Relaxed structures from a DFT study of Mn on Zr's site in Pb2ZrTiO6 (R3m)

They can include metastable forms and reference structures, such as a clean host or a free molecule. Learned potentials proposed many of the starting structures, and made any amorphous part.

A periodic cell (MnO36Pb12Ti6Zr5, charge -3, net moment 4 μB), relaxed in HSE06 with forces of up to 0.12 eV/Å left:
60
Lattice="5.7339 -6.621 -4.7477 -2.867 8.2762 -4.7477 5.7339 6.621 4.7477" pbc="T T T"
O 4.241 2.396 -7.603
Ti 2.82 1.648 -6.229
O 5.703 -1.709 -5.274
O 4.34 0.847 -5.342
O 2.941 3.319 -5.321
O 1.416 5.827 -5.265
O 4.319 5.78 -5.315
O 7.172 5.751 -5.331
Pb 5.671 3.292 -4.743
Zr 5.738 -0.056 -3.891
Zr 2.799 4.963 -3.893
Zr 8.586 5.013 -3.866
O 4.168 -0.832 -2.882
O 5.731 1.708 -2.938
O 7.124 4.048 -2.893
O 1.34 4.081 -2.858
O 4.399 4.168 -2.933
O 3.017 6.681 -2.855
O 4.252 9.072 -2.867
O 7.232 -0.876 -2.838
O 8.658 6.696 -2.829
O 1.572 8.906 -2.843
O 7.313 9.057 -2.843
Pb 6.088 -3.445 -2.492
Pb -0.08 6.955 -2.488
Pb 8.577 1.773 -2.375
Pb 5.517 6.541 -2.427
Pb 2.915 1.575 -2.281
Ti 5.706 3.29 -1.559
Ti 2.913 -1.714 -1.492
Ti 8.602 -1.631 -1.468
Ti 0.026 3.34 -1.499
Ti 2.824 8.285 -1.485
O 2.805 -0.077 -0.613
O 10.064 2.43 -0.577
O 1.353 2.461 -0.584
O 4.306 2.454 -0.571
O 5.717 5.075 -0.565
O 1.453 7.427 -0.564
O 4.336 7.523 -0.562
O 2.876 9.923 -0.585
O 4.298 12.361 -0.594
O 8.617 -0.049 -0.525
O 7.279 2.438 -0.523
O 7.226 7.487 -0.495
Pb 5.742 0.118 0.036
Pb 0.183 0.172 0.001
Pb 8.539 4.939 0.019
Pb 5.639 9.853 0.016
Pb 2.917 4.8 0.054
Mn 2.964 1.655 0.895
Zr 8.644 1.65 0.888
Zr 5.716 6.597 0.871
O 4.325 10.638 1.843
O 2.78 3.443 1.902
O 8.627 3.406 1.868
O 4.22 5.702 1.886
O 7.2 5.676 1.862
O 5.721 8.366 1.856
Pb 5.721 3.344 2.362

A periodic cell (MnO36Pb12Ti6Zr5, charge -3, net moment 6 μB), relaxed in HSE06 with forces of up to 0.11 eV/Å left:
60
Lattice="5.7339 -6.621 -4.7477 -2.867 8.2762 -4.7477 5.7339 6.621 4.7477" pbc="T T T"
O 4.226 2.445 -7.62
Pb 3.187 4.746 -7.228
Ti 2.806 1.614 -6.279
O 4.463 0.872 -5.29
O 2.995 3.417 -5.283
O 7.175 5.789 -5.337
O 4.333 5.852 -5.267
O 5.714 -1.706 -5.246
O 1.394 5.854 -5.237
Pb 5.603 3.266 -4.752
Pb 2.871 8.283 -4.691
Zr 5.706 -0.014 -3.869
Zr 2.802 4.936 -3.89
Zr 8.573 4.975 -3.882
O 4.151 -0.837 -2.87
O 7.247 -0.818 -2.853
O 5.745 1.765 -2.874
O 4.406 4.135 -2.888
O 7.099 4.095 -2.872
O 3.036 6.691 -2.867
O 8.719 6.676 -2.902
O 4.225 9.096 -2.902
O 7.246 9.124 -2.878
O 1.352 4.049 -2.849
O 1.543 8.877 -2.823
Pb 5.543 6.53 -2.455
Pb -0.106 6.951 -2.472
Pb 8.577 1.621 -2.422
Pb 2.806 1.647 -2.286
Ti 2.921 -1.691 -1.5
Ti 8.613 -1.669 -1.479
Ti 5.724 3.287 -1.501
Ti -0.037 3.372 -1.497
Ti 2.82 8.281 -1.488
O 2.746 -0.061 -0.619
O 8.578 0.033 -0.595
O 1.32 2.448 -0.606
O 4.313 2.487 -0.613
O 7.139 2.508 -0.58
O 9.982 2.511 -0.61
O 5.692 4.959 -0.598
O 4.347 7.472 -0.601
O 2.918 9.907 -0.579
O 4.303 12.343 -0.622
O 1.514 7.408 -0.514
O 7.182 7.391 -0.497
Pb 0.229 0.131 -0.021
Pb 8.56 4.982 0.004
Pb 5.65 9.87 0.002
Pb 2.815 4.888 0.066
Zr 5.715 6.616 0.844
Zr 8.645 1.645 0.856
Mn 2.989 1.692 0.904
O 8.556 3.424 1.839
O 4.189 5.73 1.849
O 4.381 10.675 1.828
O 2.731 3.475 1.923
O 7.162 5.662 1.854
O 5.681 8.346 1.852
Pb 5.841 3.363 2.323

A periodic cell (MnO36Pb12Ti6Zr5, charge +1, net moment 2 μB), relaxed in HSE06 with forces of up to 0.11 eV/Å left:
60
Lattice="5.7339 -6.621 -4.7477 -2.867 8.2762 -4.7477 5.7339 6.621 4.7477" pbc="T T T"
O 4.421 2.538 -7.808
Ti 2.735 1.589 -6.175
O 4.298 0.872 -5.361
O 2.899 3.308 -5.317
O 4.354 5.736 -5.345
O 7.127 5.744 -5.331
O 1.448 5.909 -5.269
O 5.657 -1.723 -5.225
Pb 5.651 3.355 -4.792
Pb 3.044 -1.665 -4.734
Zr 5.849 0.011 -3.894
Zr 2.78 4.953 -3.893
Zr 8.568 5.038 -3.896
O 1.348 9.144 -3.075
O 7.271 -0.959 -2.865
O 4.206 -0.7 -2.886
O 5.682 1.778 -2.868
O 4.375 4.197 -2.88
O 2.924 6.755 -2.888
O 8.645 6.775 -2.867
O 1.296 4.09 -2.841
O 7.06 4.14 -2.827
O 4.166 9.127 -2.825
O 7.32 9.106 -2.843
Pb 6.012 -3.46 -2.492
Pb 5.567 6.388 -2.482
Pb -0.075 6.993 -2.527
Pb 2.542 11.359 -2.513
Pb 3.032 1.448 -2.444
Pb 8.774 1.891 -2.437
Ti 2.841 -1.755 -1.485
Ti 5.785 3.267 -1.489
Ti 8.593 -1.525 -1.421
Ti 0.078 3.336 -1.448
Ti 2.953 8.228 -1.435
O 2.874 0.092 -0.561
O 4.251 2.458 -0.576
O 5.62 4.948 -0.552
O 1.42 7.468 -0.618
O 2.822 9.912 -0.571
O 8.588 -0.025 -0.464
O 1.441 2.466 -0.513
O 7.147 2.525 -0.527
O 10.028 2.473 -0.546
O 7.179 7.432 -0.483
O 4.274 7.468 -0.501
O 4.379 12.417 -0.473
Pb 5.595 -0.011 -0.021
Pb 0.116 0.132 -0.024
Pb 2.96 4.778 0.002
Pb 5.651 9.899 0.053
Mn 2.874 1.633 0.669
Zr 8.605 1.651 0.957
Zr 5.754 6.541 0.955
O 2.909 3.177 1.673
O 8.693 3.456 1.908
O 4.195 5.633 1.891
O 7.269 5.765 1.949
O 5.649 8.326 1.905
O 4.268 10.615 1.885

A periodic cell (MnO36Pb12Ti6Zr5, charge +3), relaxed in DD-RSH-CAM with forces of up to 0.21 eV/Å left:
60
Lattice="5.7339 -6.621 -4.7477 -2.867 8.2762 -4.7477 5.7339 6.621 4.7477" pbc="T T T"
Pb 3.013 2.027 -9.154
O 4.554 2.33 -7.604
O 1.7 2.693 -7.632
Ti 2.807 1.689 -6.066
O 7.106 5.599 -5.47
O 5.68 -1.74 -5.272
O 4.206 0.715 -5.345
O 1.455 5.841 -5.323
O 4.37 5.856 -5.322
O 2.942 3.281 -5.217
Pb 3.044 -1.552 -4.815
Pb 5.675 3.428 -4.769
Pb 2.786 8.218 -4.766
Zr 8.579 4.999 -4.041
Zr 5.839 0.036 -3.83
Zr 2.767 4.934 -3.825
O 8.555 6.962 -3.209
O 5.699 1.789 -2.881
O 7.141 4.164 -2.89
O 4.408 4.259 -2.862
O 2.773 6.751 -2.88
O 4.221 9.038 -2.861
O 1.477 9.192 -2.885
O 7.29 -0.925 -2.798
O 4.256 -0.835 -2.844
O 1.336 3.991 -2.773
O 1.555 -0.735 -2.708
Pb 8.619 1.901 -2.524
Pb 5.648 6.4 -2.459
Pb 5.837 -3.091 -2.388
Pb 0.025 6.659 -2.385
Pb 2.949 1.571 -2.293
Ti 2.829 -1.838 -1.615
Ti -0.187 3.359 -1.559
Ti 5.759 3.273 -1.47
Ti 8.672 -1.481 -1.415
Ti 2.941 8.186 -1.45
O 0.941 1.962 -0.624
O 4.344 2.586 -0.602
O 9.833 2.625 -0.623
O 5.733 4.987 -0.553
O 4.241 7.342 -0.573
O 1.408 7.447 -0.588
O 2.955 9.883 -0.551
O 4.346 12.443 -0.584
O 8.93 -0.011 -0.453
O 7.125 2.422 -0.54
O 7.161 7.505 -0.524
O 2.988 0.297 -0.299
Pb 3.042 4.84 -0.103
Pb 5.66 9.822 -0.021
Zr 8.546 1.673 0.859
Zr 5.754 6.547 0.945
Mn 2.984 1.425 1.008
O 2.705 2.963 1.402
O 4.225 5.499 1.83
O 5.434 8.358 1.752
O 8.563 3.437 1.898
O 4.312 10.76 1.882
Pb 5.629 3.175 2.213

A periodic cell (MnO36Pb12Ti6Zr5, charge +3, net moment 2 μB), relaxed in DD-RSH-CAM with forces of up to 0.23 eV/Å left:
60
Lattice="5.7339 -6.621 -4.7477 -2.867 8.2762 -4.7477 5.7339 6.621 4.7477" pbc="T T T"
Pb 3.08 2.113 -9.113
O 4.659 2.463 -7.704
O 1.701 2.652 -7.604
Ti 2.754 1.667 -6.053
O 4.236 0.782 -5.38
O 7.132 5.684 -5.381
O 4.386 5.789 -5.368
O 1.489 5.797 -5.322
O 5.709 -1.768 -5.235
O 2.917 3.258 -5.196
Pb 5.629 3.44 -4.789
Pb 2.828 8.18 -4.811
Pb 3.01 -1.672 -4.742
Zr 8.54 5.006 -3.979
Zr 5.795 0.067 -3.873
Zr 2.738 4.906 -3.822
O 8.652 7 -3.185
O 1.544 9.179 -3.09
O 7.269 -0.91 -2.881
O 4.271 -0.837 -2.9
O 5.673 1.8 -2.862
O 4.399 4.23 -2.869
O 2.861 6.73 -2.879
O 1.335 3.961 -2.756
O 7.098 4.192 -2.828
O 4.236 9.084 -2.791
Pb 8.696 1.809 -2.453
Pb 5.586 6.329 -2.482
Pb -0.042 6.924 -2.508
Pb 2.783 11.359 -2.499
Pb 5.765 -3.048 -2.397
Pb 2.88 1.445 -2.432
Ti -0.131 3.428 -1.57
Ti 2.809 -1.734 -1.472
Ti 5.714 3.244 -1.462
Ti 2.94 8.193 -1.477
Ti 8.669 -1.504 -1.409
O 1.183 1.999 -0.575
O 4.202 2.471 -0.563
O 9.931 2.522 -0.574
O 1.403 7.476 -0.639
O 3.03 -0.001 -0.488
O 8.76 -0.001 -0.472
O 7.079 2.474 -0.498
O 5.644 4.937 -0.549
O 4.189 7.342 -0.53
O 7.148 7.468 -0.493
O 2.926 9.912 -0.545
O 4.384 12.387 -0.519
Pb 2.88 5.048 -0.063
Pb 5.595 9.817 -0.004
Mn 3.064 1.524 0.662
Zr 8.561 1.692 0.908
Zr 5.735 6.509 0.95
O 2.911 3.089 1.622
O 5.469 8.313 1.792
O 8.593 3.461 1.893
O 4.174 5.572 1.854
O 4.312 10.727 1.925
O 7.27 5.853 2.026

A periodic cell (MnO36Pb12Ti6Zr5, charge +2, net moment 1 μB), relaxed in DD-RSH-CAM with forces of up to 0.14 eV/Å left:
60
Lattice="5.7339 -6.621 -4.7477 -2.867 8.2762 -4.7477 5.7339 6.621 4.7477" pbc="T T T"
O 4.428 2.513 -7.894
O 1.592 2.52 -7.562
Pb 2.946 4.791 -7.17
Ti 2.712 1.567 -6.18
O 4.284 0.894 -5.365
O 5.664 -1.637 -5.324
O 2.926 3.324 -5.334
O 4.318 5.825 -5.32
O 7.118 5.77 -5.341
O 1.414 5.855 -5.315
Pb 5.602 3.251 -4.831
Pb 3.005 -1.7 -4.749
Zr 5.864 -0.041 -3.872
Zr 2.791 4.984 -3.882
Zr 8.508 4.99 -3.886
O 1.274 9.237 -3.111
O 4.193 -0.774 -2.897
O 5.64 1.765 -2.884
O 1.28 4.104 -2.854
O 4.347 4.195 -2.883
O 2.874 6.779 -2.885
O 7.277 -0.955 -2.847
O 7.035 4.147 -2.798
O 8.619 6.764 -2.848
O 4.125 9.129 -2.848
Pb 3.1 1.527 -2.551
Pb 5.617 6.305 -2.484
Pb 8.804 1.876 -2.424
Pb -0.136 6.691 -2.401
Ti 2.897 -1.658 -1.506
Ti 5.761 3.228 -1.474
Ti 0.077 3.324 -1.467
Ti 8.586 -1.503 -1.416
Ti 2.975 8.242 -1.411
O 2.821 0.095 -0.623
O 4.215 2.46 -0.605
O 5.578 4.939 -0.555
O 1.395 7.517 -0.629
O 4.31 12.436 -0.56
O 8.558 0.01 -0.473
O 1.423 2.502 -0.516
O 7.102 2.499 -0.518
O 10.004 2.544 -0.532
O 4.245 7.43 -0.484
O 7.17 7.436 -0.469
O 2.873 9.914 -0.545
Pb 3.076 4.908 -0.117
Pb 0.134 0.03 -0.006
Pb 5.816 -0.05 -0.042
Pb 5.642 9.976 0.059
Mn 2.784 1.62 0.527
Zr 8.62 1.646 0.959
Zr 5.74 6.591 0.953
O 2.816 3.148 1.633
O 8.622 3.43 1.916
O 4.2 5.633 1.882
O 7.202 5.683 1.913
O 5.617 8.357 1.934
O 4.284 10.676 1.874
Pb 5.834 3.401 2.371

A periodic cell (MnO36Pb12Ti6Zr5, charge +1, net moment 2 μB), relaxed in DD-RSH-CAM with forces of up to 0.22 eV/Å left:
60
Lattice="5.7339 -6.621 -4.7477 -2.867 8.2762 -4.7477 5.7339 6.621 4.7477" pbc="T T T"
O 4.384 2.587 -7.853
Pb 3.496 4.649 -7.169
Ti 2.71 1.539 -6.203
O 4.291 0.904 -5.371
O 2.941 3.348 -5.397
O 4.335 5.729 -5.414
O 7.116 5.772 -5.32
O 5.728 -1.716 -5.248
O 1.348 5.882 -5.231
Pb 2.934 -1.687 -4.687
Pb 5.721 3.287 -4.716
Zr 5.8 -0.045 -3.865
Zr 2.754 4.985 -3.908
Zr 8.566 5.06 -3.864
O 1.308 9.112 -3.122
O 7.254 -0.975 -2.871
O 4.17 -0.749 -2.895
O 5.663 1.766 -2.87
O 1.299 4.061 -2.872
O 4.362 4.221 -2.913
O 2.914 6.753 -2.893
O 8.615 6.793 -2.852
O 7.057 4.12 -2.833
O 4.142 9.137 -2.848
O 7.333 9.129 -2.827
Pb 2.985 1.49 -2.497
Pb 5.514 6.336 -2.487
Pb -0.02 7.043 -2.48
Pb 8.781 1.899 -2.422
Pb 2.736 11.461 -2.411
Ti 2.861 -1.723 -1.476
Ti 5.764 3.252 -1.476
Ti 0.059 3.366 -1.461
Ti 8.647 -1.475 -1.434
Ti 2.953 8.244 -1.435
O 2.797 0.081 -0.607
O 4.222 2.443 -0.593
O 1.414 2.462 -0.561
O 5.621 4.947 -0.577
O 1.405 7.508 -0.623
O 2.829 9.924 -0.582
O 8.596 -0.004 -0.468
O 7.095 2.516 -0.522
O 10.009 2.495 -0.542
O 4.257 7.461 -0.523
O 7.169 7.455 -0.468
O 4.287 12.437 -0.536
Pb 0.148 0.133 -0.09
Pb 5.667 0.084 -0.001
Pb 2.887 4.811 -0.037
Pb 5.639 9.926 0.065
Mn 2.889 1.635 0.601
Zr 5.712 6.556 0.924
Zr 8.655 1.663 0.977
O 2.79 3.164 1.638
O 8.595 3.446 1.909
O 4.173 5.649 1.91
O 7.213 5.747 1.895
O 5.6 8.324 1.895
O 4.274 10.639 1.868

A periodic cell (MnO36Pb12Ti6Zr5, net moment 3 μB), relaxed in DD-RSH-CAM with forces of up to 0.24 eV/Å left:
60
Lattice="5.7339 -6.621 -4.7477 -2.867 8.2762 -4.7477 5.7339 6.621 4.7477" pbc="T T T"
O 4.425 2.52 -7.839
Ti 2.72 1.594 -6.173
O 4.293 0.883 -5.369
O 4.345 5.757 -5.353
O 2.908 3.308 -5.331
O 7.116 5.747 -5.332
O 1.4 5.869 -5.27
O 5.696 -1.717 -5.246
Pb 5.649 3.35 -4.773
Pb 2.994 -1.666 -4.707
Zr 5.822 -0.005 -3.885
Zr 2.769 4.967 -3.906
Zr 8.561 5.055 -3.884
O 1.351 9.125 -3.099
O 7.261 -0.946 -2.859
O 4.201 -0.747 -2.911
O 5.673 1.772 -2.879
O 1.292 4.07 -2.867
O 4.372 4.207 -2.903
O 2.906 6.753 -2.895
O 8.629 6.781 -2.866
O 4.165 9.111 -2.856
O 7.066 4.121 -2.842
O 7.319 9.113 -2.837
Pb 6.069 -3.449 -2.501
Pb 2.99 1.5 -2.457
Pb 5.529 6.375 -2.463
Pb -0.066 7.019 -2.51
Pb 2.597 11.421 -2.464
Pb 8.76 1.892 -2.422
Ti 2.849 -1.723 -1.484
Ti 5.768 3.259 -1.494
Ti 0.064 3.356 -1.463
Ti 8.593 -1.506 -1.424
Ti 2.939 8.232 -1.442
O 2.849 0.074 -0.593
O 4.247 2.456 -0.591
O 10.011 2.491 -0.554
O 5.636 4.946 -0.574
O 1.406 7.502 -0.624
O 2.828 9.914 -0.596
O 8.595 -0.01 -0.476
O 1.417 2.461 -0.548
O 7.123 2.506 -0.542
O 7.168 7.447 -0.481
O 4.266 7.458 -0.532
O 4.336 12.437 -0.508
Pb 5.649 0.045 -0.011
Pb 0.146 0.133 -0.03
Pb 2.926 4.779 -0.009
Pb 5.631 9.93 0.063
Mn 2.892 1.638 0.673
Zr 5.724 6.545 0.941
Zr 8.625 1.662 0.966
O 2.877 3.174 1.654
O 8.631 3.446 1.901
O 4.191 5.636 1.899
O 7.239 5.757 1.908
O 5.621 8.324 1.884
O 4.269 10.628 1.863

A periodic cell (MnO36Pb12Ti6Zr5, charge -1, net moment 4 μB), relaxed in DD-RSH-CAM with forces of up to 0.15 eV/Å left:
60
Lattice="5.7339 -6.621 -4.7477 -2.867 8.2762 -4.7477 5.7339 6.621 4.7477" pbc="T T T"
O 4.097 2.338 -7.593
Ti 2.917 1.687 -6.225
O 5.749 -1.735 -5.264
O 4.266 0.808 -5.305
O 2.804 3.31 -5.295
O 7.097 5.722 -5.344
O 4.303 5.751 -5.349
O 1.445 5.86 -5.303
Pb 5.802 3.386 -4.757
Pb 5.707 -6.492 -4.707
Pb 2.948 -1.584 -4.704
Pb 0.15 3.211 -4.706
Zr 5.809 0.016 -3.875
Zr 8.68 4.985 -3.936
Zr 2.89 5.001 -3.837
O 1.313 9.108 -3.01
O 7.255 -0.977 -2.873
O 4.252 -0.803 -2.878
O 5.769 1.747 -2.896
O 1.362 4.067 -2.858
O 4.416 4.135 -2.895
O 7.131 4.058 -2.933
O 8.44 6.654 -2.855
O 2.764 6.768 -2.876
O 7.141 9.021 -2.864
O 4.123 9.094 -2.864
Pb 0.089 6.952 -2.486
Pb 2.425 11.35 -2.535
Pb 5.878 -3.291 -2.411
Pb 2.942 1.565 -2.378
Pb 8.687 1.892 -2.416
Pb 5.99 6.636 -2.433
Ti 2.846 -1.718 -1.48
Ti 8.587 -1.55 -1.45
Ti 0.038 3.338 -1.463
Ti 5.775 3.341 -1.518
Ti 2.976 8.223 -1.459
O 10.074 2.433 -0.554
O 4.401 2.527 -0.646
O 7.227 2.521 -0.595
O 5.798 4.978 -0.584
O 1.406 7.475 -0.616
O 7.138 7.468 -0.552
O 2.786 9.906 -0.606
O 8.607 -0.046 -0.509
O 2.896 0.061 -0.543
O 1.44 2.435 -0.527
O 4.271 7.478 -0.508
O 4.375 12.471 -0.468
Pb 5.513 0.06 -0.024
Pb 2.875 4.766 0.025
Mn 2.763 1.61 0.741
Zr 8.529 1.7 0.926
Zr 5.748 6.55 0.922
O 2.866 3.218 1.728
O 8.635 3.442 1.912
O 4.213 5.634 1.88
O 7.301 5.788 1.899
O 5.744 8.324 1.87
O 4.319 10.601 1.903

A periodic cell (MnO36Pb12Ti6Zr5, charge -2, net moment 5 μB), relaxed in DD-RSH-CAM with forces of up to 0.18 eV/Å left:
60
Lattice="5.7339 -6.621 -4.7477 -2.867 8.2762 -4.7477 5.7339 6.621 4.7477" pbc="T T T"
O 4.14 2.28 -7.572
Ti 2.917 1.689 -6.229
O 1.458 5.786 -5.352
O 5.73 -1.695 -5.298
O 4.264 0.806 -5.29
O 2.799 3.293 -5.303
O 4.302 5.769 -5.321
O 7.133 5.763 -5.31
Pb 5.7 -6.504 -4.699
Pb 2.958 -1.638 -4.721
Pb 0.099 3.236 -4.74
Pb 5.774 3.369 -4.717
Zr 5.783 0.025 -3.883
Zr 2.879 4.99 -3.85
Zr 8.658 4.978 -3.907
O 4.306 -0.934 -2.909
O 7.247 -0.922 -2.879
O 5.754 1.752 -2.889
O 1.333 4.077 -2.902
O 4.379 4.086 -2.887
O 7.081 4.082 -2.928
O 2.78 6.715 -2.871
O 1.507 9.043 -2.866
O 7.191 9.027 -2.898
O 8.456 6.653 -2.848
O 4.199 9.051 -2.85
Pb 0.079 6.942 -2.466
Pb 2.471 11.387 -2.503
Pb 5.651 -3.183 -2.402
Pb 8.744 1.738 -2.41
Pb 5.935 6.64 -2.431
Pb 2.889 1.654 -2.28
Ti 2.802 -1.694 -1.497
Ti 8.578 -1.647 -1.477
Ti 5.773 3.319 -1.506
Ti 0.027 3.371 -1.498
Ti 2.924 8.259 -1.496
O 2.965 -0.062 -0.619
O 8.633 -0.023 -0.569
O 10.068 2.438 -0.588
O 1.407 2.489 -0.624
O 4.402 2.495 -0.601
O 7.211 2.508 -0.599
O 5.773 4.965 -0.593
O 1.409 7.46 -0.592
O 4.27 7.459 -0.551
O 7.128 7.466 -0.588
O 2.801 9.911 -0.586
O 4.361 12.433 -0.49
Pb 5.473 0.076 -0.009
Pb 2.891 4.859 0.072
Zr 8.531 1.643 0.876
Mn 2.73 1.672 0.901
Zr 5.765 6.579 0.881
O 5.735 8.342 1.829
O 8.675 3.397 1.856
O 2.985 3.467 1.898
O 4.238 5.769 1.874
O 7.314 5.751 1.867
O 4.325 10.617 1.881

A periodic cell (MnO36Pb12Ti6Zr5, charge -3), relaxed in DD-RSH-CAM with forces of up to 0.13 eV/Å left:
60
Lattice="5.7339 -6.621 -4.7477 -2.867 8.2762 -4.7477 5.7339 6.621 4.7477" pbc="T T T"
O 4.225 2.435 -7.578
Ti 2.825 1.639 -6.203
O 4.325 0.858 -5.323
O 2.928 3.292 -5.289
O 4.35 5.766 -5.298
O 7.169 5.753 -5.323
O 5.685 -1.712 -5.231
O 1.382 5.783 -5.234
Pb 2.904 -1.645 -4.686
Pb 5.689 3.339 -4.698
Zr 5.759 -0.029 -3.879
Zr 2.777 4.942 -3.908
Zr 8.606 5.043 -3.876
O 4.183 -0.809 -2.868
O 5.704 1.751 -2.884
O 7.136 4.044 -2.916
O 4.413 4.143 -2.897
O 2.998 6.675 -2.876
O 8.678 6.726 -2.854
O 4.249 9.06 -2.914
O 7.243 -0.887 -2.85
O 1.344 4.049 -2.836
O 1.576 8.96 -2.804
O 7.283 9.065 -2.849
Pb -0.069 7.167 -2.556
Pb 6.233 -3.542 -2.543
Pb 5.466 6.565 -2.46
Pb 8.646 1.805 -2.403
Pb 2.669 11.509 -2.4
Pb 2.898 1.542 -2.199
Ti 2.89 -1.752 -1.487
Ti 8.593 -1.622 -1.479
Ti 5.758 3.301 -1.5
Ti 0.021 3.387 -1.487
Ti 2.809 8.282 -1.479
O 2.808 -0.151 -0.555
O 8.618 -0.024 -0.565
O 7.2 2.484 -0.603
O 10.008 2.464 -0.607
O 5.73 4.982 -0.616
O 4.348 7.474 -0.603
O 2.91 9.897 -0.573
O 4.297 12.332 -0.598
O 1.307 2.492 -0.532
O 4.431 2.533 -0.548
O 1.457 7.456 -0.538
O 7.224 7.46 -0.516
Pb 0.203 0.178 0.029
Pb 5.627 9.867 0.024
Pb 5.654 0.111 0.077
Pb 2.906 4.723 0.087
Mn 2.91 1.643 0.666
Zr 8.662 1.646 0.885
Zr 5.734 6.59 0.868
O 8.613 3.408 1.836
O 4.334 10.633 1.841
O 2.826 3.419 1.929
O 4.242 5.668 1.86
O 7.226 5.715 1.854
O 5.696 8.332 1.85

A periodic cell (MnO36Pb12Ti6Zr5, charge -3, net moment 4 μB), relaxed in DD-RSH-CAM with forces of up to 0.14 eV/Å left:
60
Lattice="5.7339 -6.621 -4.7477 -2.867 8.2762 -4.7477 5.7339 6.621 4.7477" pbc="T T T"
O 4.211 2.382 -7.586
Ti 2.822 1.625 -6.246
O 5.718 -1.619 -5.261
O 4.333 0.873 -5.298
O 2.943 3.314 -5.343
O 1.401 5.794 -5.267
O 4.325 5.789 -5.328
O 7.164 5.777 -5.331
Pb 5.739 3.285 -4.711
Pb 2.879 8.285 -4.678
Zr 5.72 -0.025 -3.863
Zr 2.844 4.925 -3.917
Zr 8.582 5.057 -3.855
O 4.172 -0.895 -2.876
O 7.235 -0.84 -2.863
O 5.726 1.763 -2.887
O 1.416 4.013 -2.907
O 4.431 4.123 -2.923
O 7.118 4.052 -2.915
O 3.021 6.654 -2.891
O 4.223 9.041 -2.891
O 8.654 6.671 -2.75
O 1.567 8.866 -2.836
O 7.258 9.033 -2.8
Pb 6.117 -3.462 -2.487
Pb 8.642 1.739 -2.362
Pb 5.508 6.553 -2.438
Pb -0.061 6.935 -2.418
Pb 2.826 1.688 -2.249
Ti 2.945 -1.702 -1.493
Ti 8.636 -1.643 -1.477
Ti 5.746 3.28 -1.502
Ti -0.016 3.401 -1.537
Ti 2.825 8.319 -1.488
O 2.808 -0.103 -0.621
O 8.551 -0.024 -0.557
O 4.346 2.511 -0.615
O 7.142 2.49 -0.576
O 5.723 4.968 -0.625
O 4.324 7.441 -0.602
O 2.89 9.912 -0.595
O 4.299 12.358 -0.602
O 1.404 2.336 -0.533
O 9.959 2.401 -0.534
O 1.447 7.463 -0.544
O 7.211 7.462 -0.495
Pb 0.302 0.299 -0.075
Pb 8.593 4.936 0.039
Pb 5.672 9.923 0.039
Pb 2.82 4.875 0.081
Zr 5.717 6.617 0.842
Zr 8.682 1.608 0.899
Mn 2.984 1.688 0.916
O 7.173 5.657 1.835
O 4.326 10.672 1.796
O 8.524 3.378 1.857
O 2.737 3.486 1.913
O 4.207 5.709 1.856
O 5.672 8.331 1.854
Pb 5.862 3.392 2.354

A periodic cell (MnO36Pb12Ti6Zr5, charge -3, net moment 6 μB), relaxed in DD-RSH-CAM:
60
Lattice="5.7339 -6.621 -4.7477 -2.867 8.2762 -4.7477 5.7339 6.621 4.7477" pbc="T T T"
O 4.223 2.438 -7.614
Pb 3.196 4.757 -7.204
Ti 2.805 1.616 -6.281
O 5.717 -1.707 -5.254
O 4.46 0.861 -5.292
O 2.998 3.425 -5.287
O 7.176 5.791 -5.343
O 4.336 5.856 -5.28
O 1.391 5.847 -5.242
Pb 5.601 3.267 -4.727
Pb 2.876 8.277 -4.668
Zr 5.702 -0.018 -3.863
Zr 2.797 4.937 -3.884
Zr 8.569 4.974 -3.877
O 4.153 -0.851 -2.873
O 7.253 -0.81 -2.862
O 5.738 1.767 -2.886
O 1.344 4.049 -2.858
O 4.406 4.134 -2.896
O 7.091 4.093 -2.884
O 3.03 6.69 -2.87
O 8.716 6.676 -2.913
O 4.234 9.082 -2.911
O 7.253 9.125 -2.896
O 1.558 8.876 -2.821
Pb 8.578 1.62 -2.403
Pb 5.542 6.533 -2.43
Pb -0.094 6.952 -2.446
Pb 2.81 1.649 -2.26
Ti 2.924 -1.698 -1.501
Ti 8.617 -1.668 -1.483
Ti 5.727 3.287 -1.505
Ti -0.039 3.375 -1.498
Ti 2.819 8.281 -1.487
O 2.752 -0.07 -0.63
O 8.584 0.035 -0.606
O 1.314 2.45 -0.62
O 4.317 2.49 -0.626
O 7.142 2.504 -0.594
O 9.982 2.513 -0.619
O 5.693 4.953 -0.608
O 4.333 7.46 -0.607
O 2.925 9.906 -0.587
O 4.301 12.349 -0.631
O 1.504 7.417 -0.525
O 7.165 7.393 -0.515
Pb 0.225 0.126 0.003
Pb 8.562 4.979 0.024
Pb 5.645 9.876 0.022
Pb 2.817 4.9 0.09
Zr 5.719 6.619 0.843
Zr 8.648 1.644 0.86
Mn 2.991 1.693 0.905
O 8.549 3.421 1.832
O 4.194 5.728 1.846
O 7.17 5.662 1.841
O 5.673 8.351 1.837
O 4.378 10.679 1.824
O 2.729 3.488 1.927
Pb 5.838 3.364 2.352
